DFT results

## Y4HfZrO10 (Amm2), +1.5% biaxial strain in the (100) plane
DFT-PBE results
mean atomic volume: 16 Å3/atom

## δ′-NbN (P63/mmc)
DFT (r2SCAN) results
compression modulus: 334 GPa
measured: NbN (hexagonal epsilon-NbN, P63/mmc): bulk modulus = 373.3 GPa (ceramic, 300 K, ultrasonic interferometry)